Calculated properties

With MACE-MPA-0 (machine-learned potential), we obtain for RuIrSi2 (space group P21, no. 4) a formation energy from the elements of -0.64 eV atom⁻¹.
Calculations on HfZrTi2Si8 (space group Amm2, no. 38) with r2SCAN yield an average DOS within approximately ±0.4 eV of the Fermi level of 0.243 states/eV per atom.
With LDA, we obtain for Ge4SSeTe2 (space group P1, no. 1) a formation energy from the elements of -0.15 eV atom⁻¹.
With PBE, we obtain for an atomically thin sheet of SnGeO4 (-1.6% uniaxial strain along the shortest lattice vector) an E(ε) − E(0) of 2.962 meV/atom and a σ_2D (uniaxial, tensile positive) of -2.059 N/m.
Calculations on Sn2HfGeSi2N8 (space group Pm) (+0.8% biaxial strain in the (001) plane) with LDA yield an E(ε) − E(0) of 1.264 meV/atom and an average in-plane stress (tensile positive) of 1.885 GPa.
Calculations on MgCuSn2H6 (space group Amm2, no. 38) with MACE-MPA-0 (machine-learned potential) (remark: without LO-TO splitting) yield an ω_max(Γ) of 3439 cm^-1.
Calculations on trimagnesium diantimonide (space group Pn-3m, no. 224) with PBEsol yield a theoretical lowest direct band-gap energy E_dir of 0.471 eV.
With WC, we obtain for Nb4FeS8 (space group F-43m, no. 216) (remark: doubtful: it includes the strain energy of another functional's geometry) a formation energy from the elements of -1.09 eV atom⁻¹.
Calculations on Ni4PdCuSn2 (space group R-3m) with PBEsol yield an atomic volume of 13.2 Å3/atom.
With HSE06, we obtain for silicon(IV) sulfide (space group P42/nmc, no. 137) a theoretical electronic band gap of 2.59 eV.
Calculations on CrN (space group I4/mmm) with MS2 yield an atomic volume of 8.9 Å3/atom. Measurements on CrN (Fm-3m) find a volume of 8.92 Å³/atom (diffraction).
With PBE, we obtain for FeCoB2 (space group Pmc21, no. 26) (uniaxially strained by +2.4% along [001], zero transverse strain) a mean nearest-neighbour distance of 1.963 angstrom, a shortest Co nearest-neighbour distance of 2.102 angstrom and a longest Co bond length in the first coordination shell of 2.162 angstrom.
With revPBE+D3(BJ), we obtain for Cu3PSb (space group P-6m2) (at 10 GPa) an atomic volume of 16.4 Å3/atom.
Calculations on ZrTiSi2 (space group P21/m, no. 11) with vdW-DF-C09 yield an average DOS within approximately ±0.2 eV of the Fermi level of 0.300 states/eV per atom.
Calculations on ScCu2InO4 (space group C2/m, no. 12) with r2SCAN (remark: doubtful) yield a reciprocal of the direction-averaged inverse hole effective mass of 3.550 m0.
With PBE+D3(BJ), we obtain for W4SeS7 (space group R3m) (+1% biaxial strain in the (0001) plane) a perpendicular strain ε_⊥ along the (0001) normal of -0.509 %.
Calculations on TiV2NbO8 (space group Cmm2) with PET-OMat-S (machine-learned potential) (remark: without LO-TO splitting) yield an ω_max(Γ) of 847 cm^-1.
Calculations on Ruddlesden-Popper Ba2ZrO4 (space group I4/mmm) with PBEsol yield a theoretical lowest direct band-gap energy E_dir of 3.167 eV.
With PBEsol, we obtain for Ba2SiVS6 (space group P-3m1, no. 164) (in the Ba2TiVS6 lattice) an average DOS within approximately ±0.2 eV of the Fermi level of 0.378 states/eV per atom.
With GFN1-xTB (tight binding), we obtain for PbSi9 (space group R3m, no. 160) (at 4 gigapascals) an atomic volume of 22.5 Å3/atom.
With PBE, we obtain for GaPSe4 (space group I-4, no. 82) an average electron effective mass of 0.80 m0.
Calculations on Ta2NbMoP4 (space group Pmm2) with PET-OMAD-S (machine-learned potential) yield a K_0 of 197 GPa.
Calculations on Nb4TiCN4 (space group R3m, no. 160) (at 7.5 gigapascals) with PBE yield an average DOS within approximately ±0.2 eV of the Fermi level of 0.443 states/eV per atom.
Calculations on TaGeSi (space group Fdd2, no. 43) (+1.5% [100] uniaxial strain) with AM05 yield an average DOS within approximately ±0.2 eV of the Fermi level of 0.303 states/eV per atom.